Simulation summary

When NiPdGe [P4/nmm] is calculated with DFT (r2SCAN), the bulk modulus is 177 GPa.

Measurements on Sr2IrO4 (I41/acd) find a bulk modulus of 162 GPa (20 K, synchrotron powder XRD in a diamond anvil cell with helium). When Sr2IrO4 (distrontium iridium tetroxide) [I4/mmm] is calculated with DFT (r2SCAN), the bulk modulus is 149 GPa.

When chalcopyrite cadmium germanium phosphide is calculated with r2SCAN+rVV10, the bulk modulus is 77 GPa.

We ran DFT (r2SCAN) on YFe4Si2 [Pnnm] and found that its bulk modulus is 135 GPa.

We ran DFT (r2SCAN) on cubic Li3Bi [Fm-3m] and found that its bulk modulus is 30 GPa.

When BaV8O16 [P-1] is calculated with r2SCAN+U, the bulk modulus is 143 GPa.

When Mg5Se4S [I-4] is calculated with DFT (r2SCAN), the bulk modulus is 51 GPa.

We ran r2SCAN+rVV10 on BaSr4O5 [R-3m] and found that its bulk modulus is 92 GPa.

We ran DFT (r2SCAN) on beta-HfMo2O8 [C2/c] and found that its bulk modulus is 107 GPa.

We ran DFT (r2SCAN) on Zr4MoC4 [I4/m] and found that its bulk modulus is 204 GPa.

We ran DFT (r2SCAN) on CaAu3Si [P4/nmm] and found that its bulk modulus is 94 GPa.

When RbNiAs [C2/m] is calculated with DFT (r2SCAN), the bulk modulus is 24 GPa.